* orthorhombic silver niobate in #57: B3LYP volume 12.7 Å3/atom; vs experiment: volume 12.15 Å³/atom (292 K, diffraction)
* beta-AgI in P63mc: GGA-PBEsol volume 33.6 Å3/atom; vs experiment: volume 34.03 Å³/atom (diffraction)
* LaV2Al20 in #227: RPBE volume 17.2 Å3/atom; vs experiment: volume 16.99 Å³/atom (293 K, diffraction)
* TmAu2 in #139: MS2 volume 19.4 Å3/atom; vs experiment: volume 19.69 Å³/atom (diffraction)